{"formula": "Zr3W2", "sg": "I4/mmm", "case": "at the lattice parameters of Ta3W2", "xc": "r2SCAN", "average distance from each atom to its closest neighbor [angstrom]": 2.756, "d_avg (Zr site to first-shell neighbours) [angstrom]": 2.966}
{"formula": "PbCdSnS3", "sg": "P3m1", "xc": "MS0", "computed bandgap energy [eV]": 0.65}
{"formula": "Fe4Ni5", "sg": "I4/mmm", "xc": "r2SCAN+rVV10", "density of states within about 0.2 eV of the Fermi energy [states/eV per atom]": 0.864, "electron spin polarization in an energy window around EF [%]": -68.62, "maximum local spin moment [μ_B]": 3.035}
{"formula": "NaLaTi2O6", "sg": "P4/mmm", "xc": "r2SCAN", "a-axis length [angstrom]": 3.866, "cell length c [angstrom]": 7.827, "theoretical density [g/cm3]": 5.019, "average distance from each atom to its closest neighbor [angstrom]": 2.084, "min. Na–1NN distance [angstrom]": 2.734, "longest Na–neighbour distance in the first coordination sphere [angstrom]": 2.842}
{"formula": "TiW2Mo4Al", "sg": "R3m", "case": "+2% uniaxial strain along [0001]", "xc": "r2SCAN", "density of states within about 0.4 eV of the Fermi energy [states/eV per atom]": 0.816, "E_strain [meV/atom]": 4.674, "uniaxial stress σ (positive in tension) [GPa]": 4.900}
{"formula": "GaAl2B2As5", "sg": "R3m", "xc": "HSE06", "computed lowest direct band-gap energy E_dir [eV]": 1.019, "median photon energy of the optical transitions [eV]": 5.445}
{"formula": "CsKVF2Br4", "sg": "I-4m2", "case": "at the lattice parameters of CsRbVF2Br4", "xc": "HSE06", "maximum local spin moment [μ_B]": 1.006}
{"formula": "InPS", "sg": "C2/m", "xc": "rev-vdW-DF2", "bulk modulus B [GPa]": 21}
{"formula": "Ga2STe2", "sg": "Imm2", "case": "+1.5% biaxial strain parallel to (100)", "xc": "optB88-vdW", "electron effective mass [mₑ]": 0.17}
{"formula": "TiCoGe", "sg": "Pnma", "xc": "PBEsol", "computed bandgap energy [eV]": 0.00}
{"formula": "Co3AuSn6", "sg": "R-3m", "xc": "PBEsol", "minimum optical phonon frequency ω_min at the Γ point (imaginary modes negative) [cm-1]": 60.51}
{"formula": "D019 WCo3", "sg": "P63/mmc", "xc": "optB86b-vdW", "density of states within about 0.2 eV of the Fermi energy [states/eV per atom]": 0.795, "electron spin polarization in an energy window around EF [%]": -3.11, "maximum local spin moment [μ_B]": 0.290}
{"formula": "C9H11ClN2O", "sg": "P-1", "case": "P = 2 GPa", "xc": "HSE06+D3", "a-axis length [angstrom]": 6.683, "b-axis lattice constant [angstrom]": 8.644, "cell length c [angstrom]": 8.530, "theoretical density [g/cm3]": 1.545, "average distance from each atom to its closest neighbor [angstrom]": 1.125, "min. O–1NN distance [angstrom]": 0.978, "measured": "C9H11ClN2O (P-1): a = 7.275, b = 8.882, c = 9.323 Å (single crystal, 293 K, single-crystal X-ray diffraction, on the paper's own axes)"}
{"formula": "Ti2CoAl3", "sg": "Cmmm", "xc": "r2SCAN", "net spin moment [Bohr magnetons per atom]": 0.35}
{"formula": "Cu4ZrS4", "sg": "I-42m", "xc": "PBEsol", "average volume per atom [A^3/atom]": 17.8}
{"formula": "Pd6CuAuIn2", "sg": "P-1", "case": "+0.8% biaxial strain parallel to (001)", "xc": "PET-OMat-S (machine-learned potential)", "average volume per atom [A^3/atom]": 16.4}